Simulation summary

NiAs-type MgTe, [11-20] axis strained by +2%, remaining dimensions unchanged
functional: PET-OMAD-S (machine-learned potential)
energy relative to the unstrained cell: 2.573 meV/atom
uniaxial stress, positive in tension: 1.560 GPa

FeCoAl [I4mm], constrained to the FeCoGa lattice
functional: r²SCAN
remark: doubtful
orbital moment of the most magnetic element: 0.057 μB

CdZn4SeTe4 [Cm], under +3.6% shear between [0001] and [1-100]
functional: r²SCAN
hole mass (harmonic mean over directions): 0.306 m_e
energy relative to the unstrained cell: 2.218 meV/atom
shear stress: 0.675 GPa

InScZnO4 [R3m], under biaxial strain of -2% in the (0001) plane
functional: optB86b-vdW
hole mass (harmonic mean over directions): 1.618 m_e

CoPtAs [F-43m], on the lattice of CoNiAs
functional: PBEsol
net magnetic moment: 0.0 μB/atom

AgCu4AuSn2 [Pmm2]
functional: PET-OMat-S (machine-learned potential)
remark: without LO-TO splitting
highest zone-center phonon frequency: 187 cm-1

beta-cristobalite SiO2 [I-42d], under biaxial strain of -1.2% in the (100) plane
functional: LDA
mean electron effective mass: 0.62 m_e
experimental value: SiO2 (amorphous): electron mass = 0.5 m_e (film, tunnelling effective mass, thermally grown thin oxide, Fowler-Nordheim tunnelling)

LuTaO4 [Cmc21]
functional: PET-MAD-S 1.6+D3(BJ) (machine-learned potential)
volume: 13 Å³/atom
experimental value: LuTaO4 (P2/c): volume = 11.92 Å³/atom (diffraction)

Fe4Pt3Mn [C2/m]
functional: PBEsol
calculated band gap: 0.0 eV

CuAlTe2 [Pmn2_1]
functional: SG4
volume: 27 Å³/atom

NaLiZrF6 [P312]
functional: OFR2
remark: doubtful
mean electron effective mass: 5.87 m_e

Cs2CuAuCl2Br4 [I4/mmm]
functional: MACE-MPA-0 (machine-learned potential)
remark: without LO-TO splitting
highest zone-center phonon frequency: 388 cm-1

AlBNAs [P3m1]
functional: optB86b-vdW
density of states within about 0.4 eV of the Fermi level: 0.186 states/eV per atom

CrIrPd6 [P4/mmm]
functional: r²SCAN
remark: doubtful
volume: 15 Å³/atom

HgCd3Zn4Te8 [R3m], under +1.2% shear between [0001] and [1-100]
functional: AK13
hole mass (harmonic mean over directions): 0.295 m_e

Cr7Pb [I4/mmm]
functional: r²SCAN
remark: doubtful: it relaxed to a cell whose proportions differ from the given one's by over 8%
bulk modulus: 89 GPa

PdAsSe [P2_13]
functional: PBEsol
formation energy: -0.4 eV/atom

ErZrBi [P4/nmm], pressure: 4.5 GPa
functional: PBEsol
change in volume: -5.830 %

LaAuCdAs2 [P3m1]
functional: HSE06
shear modulus (Hill average): 18.27 GPa
Young's modulus (Hill average): 48.79 GPa
elastic constant C11: 134.1 GPa
elastic constant C12: 36.94 GPa
elastic constant C13: 16.02 GPa
elastic constant C33: 68.66 GPa

KAuH3 [I4/mmm]
functional: PET-OMat-S (machine-learned potential)
formation energy: -0.2 eV/atom

KGaBr6 [P1], on the lattice of RbGaBr6
functional: evGW0@r2SCAN
calculated smallest direct gap: 5.630 eV

CaTiSeO6 [P-31c]
functional: SevenNet-0 (machine-learned potential)
volume: 12 Å³/atom

Ir7Cd [Fm-3m]
functional: SevenNet-0 (machine-learned potential)
remark: without LO-TO splitting
highest zone-center phonon frequency: 176 cm-1

Ni4AgSe8 [F-43m]
functional: LDA
density of states within about 0.4 eV of the Fermi level: 0.621 states/eV per atom